TiNbRu2 (Cmcm) by PBEsol => incompressibility 245 GPa
orthorhombic La₂AsSe (Pmmn) by OFR2 => DOS within ~0.2 eV of EF 0.373 states/eV per atom
orthorhombic Cu₂SiS₃ (Imm2), (010) biaxial strain, ε = -2.25% by r2SCAN+rVV10 => strain energy Es 9.394 meV/atom, mean biaxial stress (tension positive) -3.957 GPa
tetragonal HfTiSi₂O₈ (I-4m2), with the lattice vectors of HfSnSi₂O₈ by PBEsol => calculated direct gap Eg,dir 2.547 eV
trigonal Y₃TeS₂ (P-3m1) by r2SCAN => calculated band gap 0.00 eV
BaZnO2 (P3121), -1% uniaxial strain along [1-100] by PBEsol => strain energy Es 0.442 meV/atom, longitudinal stress in uniaxial tension (+) or compression (−) -0.855 GPa
hexagonal RbBaP (P6₃/mmc) by HSEsol => me* 0.31 mₑ
tetragonal HfCuAl₂ (P4/mmm) by optB88-vdW => DOS within ~0.2 eV of EF 0.353 states/eV per atom, average Fermi velocity 6.270 10⁵ m/s
orthorhombic SrScGa₂ (Amm2) by WC => DOS within ~0.2 eV of EF 0.741 states/eV per atom, average Fermi velocity 3.163 10⁵ m/s
orthorhombic TaSi (Pnma) by HSEsol+SOC => average volume per atom 14.9 Å3/atom
NaAgHgSiTe4 (I-4) by TASK (remark: doubtful) => mh* (harmonic average over directions) 0.496 mₑ
Ag2Rh5 (I4/mmm) by r2SCAN-L => DOS within ~0.2 eV of EF 1.183 states/eV per atom
cubic LiTaIrIn (F-43m) by SCAN => average volume per atom 15.4 Å3/atom
monoclinic K₂Li₄LaAcAs₄ (C2/m), (001) biaxial strain, ε = -0.5% by r2SCAN => lowest optical-branch frequency at the BZ center (negative for an imaginary mode) 69.27 cm^-1
triclinic Nb₂O₂IBr₃ (P1), uniaxial [010] strain of +3% by r2SCAN+D3(BJ) => lowest optical-branch frequency at the BZ center (negative for an imaginary mode) 63.59 cm^-1
tetragonal ZrRu₄Zn₂Ge (P4/mmm) by HSEsol => calculated band gap 0.00 eV
rhombohedral Bi₃SbSe₂Te₄ (R3m) by r2SCAN+D3(BJ) => lowest optical-branch frequency at the BZ center (negative for an imaginary mode) 15.93 cm^-1
Mg3AsClI2 (Pm) by TM => average volume per atom 31.8 Å3/atom
La2PdZnAs2O2 (P-4m2), +2.4% biaxial strain in the (110) plane by HSE06 => calculated band gap 0.00 eV
Ru3GeSi2 (P4/mmm) by PET-MAD-S 1.6 (machine-learned potential) => Hill-averaged shear modulus GH 121.6 GPa, polycrystalline Young's modulus (Hill) 307.8 GPa, elastic stiffness constant C11 435.0 GPa, elastic stiffness constant C12 112.4 GPa, elastic stiffness constant C13 112.5 GPa, elastic stiffness constant C33 420.2 GPa
rhombohedral Lu₂C₃N₆ (R-3c), with the lattice vectors of Sc₂C₃N₆ by r2SCAN (remark: without LO-TO splitting) => maximum zone-center phonon frequency (no LO-TO splitting) 2357 cm^-1; vs experiment: unstrained Lu2C3N6 (R-3c): highest zone-centre phonon = 2080 cm⁻¹ (infrared)
monoclinic Rb₂ThAu₂Te₄ (C2/m), with the lattice vectors of K₂ThAu₂Te₄ by PBEsol (remark: doubtful) => static k value 12.9
triclinic KRbZrClI₃Br₂ (P1) by PET-OMat-S (machine-learned potential) => average volume per atom 41.6 Å3/atom
beta-ZrSi (Cmcm), -1.2% uniaxial strain along [010] by r2SCAN => a 3.780 Å, unit cell dimension b 9.826 Å, c lattice constant 3.767 Å, ρ_calc 5.665 g/cm^3, mean nearest-neighbour distance 2.577 Å, minimum first-shell coordination distance d_min of Zr 2.725 Å; vs experiment: ZrSi (Cmcm): a = 3.752, b = 9.9, c = 3.749 Å (powder, Debye-Scherrer X-ray diffraction, on the paper's own axes); unstrained ZrSi (B27 orthorhombic, Pnma): density = 5.56 g/cm³